Computed values

We ran MACE-MPA-0 (machine-learned potential) on HgZnC2O6 (R-3) and found that its volume is 11.2 Å³/atom.

We ran Stillinger-Weber (force field) on ordered Cd0.625Hg0.375Te (Pm, monoclinic) (Pm site ordering, fraction of unlike pairs = 33%) and found that its volume is 33.9 Å³/atom.

When pyrochlore Lu2Hf2O7 (Fd-3m, cubic) is calculated with PBEsol, the volume is 12.2 Å³/atom.

When La3AlB (Pm-3m, cubic) is calculated with MS2, the volume is 29.3 Å³/atom.

When cubic NaTaO3 (Pm-3m, cubic) (under uniaxial strain of +3% in the [001] direction) is calculated with r2SCAN, the volume is 12.6 Å³/atom. When unstrained NaTaO3 (Pm-3m) is measured, the volume is 12.15 Å³/atom (diffraction).

We ran PBE on ordered Mg0.5Cd0.5Te (P3m1, trigonal) and found that its volume is 35.4 Å³/atom.

When ZnCdSeTe (P3m1, trigonal) (+1% (11-20) biaxial strain) is calculated with PET-OMAD-S (machine-learned potential), the volume is 28.4 Å³/atom.

When TaCuRhCo (Pmmm, orthorhombic) (at p = 7.5 GPa) is calculated with r2SCAN+rVV10, the volume is 12.7 Å³/atom.

We ran PBEsol on Sr2CoMoO6 (Fm-3m) and found that its volume is 12.0 Å³/atom.

When ordered Zr0.5Ti0.5N (Cmmm, orthorhombic) (+0.5% (010) biaxial strain) is calculated with PET-MAD-S 1.6 (machine-learned potential), the volume is 11.0 Å³/atom.

When GaAs (I4mm, tetragonal) (at p = 1.5 GPa) is calculated with rVV10, the volume is 21.2 Å³/atom. Measurements on GaAs (F-43m) at ambient pressure find a volume of 22.59 Å³/atom (diffraction).

We ran MACE-MPA-0 (machine-learned potential) on Fe2O3 (R-3c, rhombohedral) and found that its volume is 10.9 Å³/atom. When it is measured, the volume is 10.06 Å³/atom (diffraction).

We ran PET-OMAD-S+D3(BJ) (machine-learned potential) on BaAl2TiO6 (R32, rhombohedral) (at p = 4.5 GPa) and found that its volume is 10.2 Å³/atom.

We ran PBE on rock-salt TiN (Fm-3m, cubic) (at p = 6 GPa) and found that its volume is 9.4 Å³/atom. As measured, TiN (Fm-3m) at ambient pressure has a volume of 9.49 Å³/atom (diffraction).

When Ti2AlO4 (Fd-3m, cubic) (at p = 3 GPa) is calculated with PBEsol, the volume is 10.0 Å³/atom.

We ran PET-OMat-S (machine-learned potential) on Rh5B4 (P63/mmc, hexagonal) (at p = 2 GPa) and found that its volume is 10.8 Å³/atom. In the lab, Rh5B4 (P63/mmc) at ambient pressure shows a volume of 10.72 Å³/atom (diffraction).

When Sr2GaTaO6 (I4/m, tetragonal) is calculated with PBE, the volume is 12.7 Å³/atom. Experiment gives it a volume of 12.27 Å³/atom (298 K, diffraction).

When HgO (P3221) (+1.5% uniaxial strain along [1-100]) is calculated with PBEsol+D3(BJ)-ATM, the volume is 15.8 Å³/atom. When unstrained HgO (Imm2) is measured, the volume is 16.13 Å³/atom (diffraction).

We ran PET-OMat-S (machine-learned potential) on Mn2PI (P3m1) (remark: not the ground state; doubtful: it relaxed to a cell whose proportions differ from the given one's by over 8%) and found that its volume is 26.4 Å³/atom.

When AlB3N4 (Imm2, orthorhombic) is calculated with r2SCAN+D3(BJ), the volume is 9.9 Å³/atom.

We ran GFN1-xTB (tight binding) on graphite (C) (P63/mmc) and found that its volume is 8.6 Å³/atom. As measured, it has a volume of 8.82 Å³/atom (diffraction).

When WMoAl10 (P312) (at 12 GPa) is calculated with r2SCAN, the volume is 14.0 Å³/atom.

When ReMoO5 (Cc, monoclinic) is calculated with PBE, the volume is 11.8 Å³/atom.

We ran PBEsol on PbCaSb4O12 (P-31m) (-2% uniaxial strain along [1-100]) and found that its volume is 13.9 Å³/atom.